[r2SCAN] tetragonal RhEuGeH (P4/nmm): E_f = -0.83 eV atom⁻¹
[r²SCAN+U] FeCrO4(OH) (C2/c): largest atomic magnetic moment = 3.97 Bohr magnetons, μ_0M_s = 0.00 T, energy advantage of parallel spin alignment over the best alternative arrangement = -102 meV per magnetic atom
[PBE] cubic V₂BO₄ (F-43m): largest atomic magnetic moment = 1.10 Bohr magnetons, μ_0M_s = 0.20 T, absolute spin polarisation at the Fermi level = 9 %, energy advantage of parallel spin alignment over the best alternative arrangement = 61 meV per magnetic atom
[r2SCAN] LaTiO3 (Imma): calculated density = 6.31 g/cm^3, formation energy ΔE_cp relative to the most competing phases = 12 meV atom⁻¹, cohesive energy (E_coh) = 6.94 eV atom⁻¹, density of states at the Fermi level = 0.36 per eV per atom
[r²SCAN with independent particles and HSE06's gap, where absorption reaches 1 per μm] monoclinic TiMgLu₂O₆ (P2₁/c), gap: HSE06, wavelength: 589, thickness: 500 (remark: by direct transitions alone, 0.18 eV above the indirect gap): E(α = 1 μm⁻¹) = 5.18 eV
[r²SCAN+rVV10] rhombohedral LuTlO₂ (R-3m): E_f = -2.66 eV atom⁻¹
[r2SCAN] monoclinic V₂NaKO₆ (C2/c): V/N = 14.8 Å³ per atom; vs measured: volume = 15.07 Å³/atom (296 K, diffraction)
[r2SCAN] cubic Co₂FeAs (Fm-3m): incompressibility = 167 GPa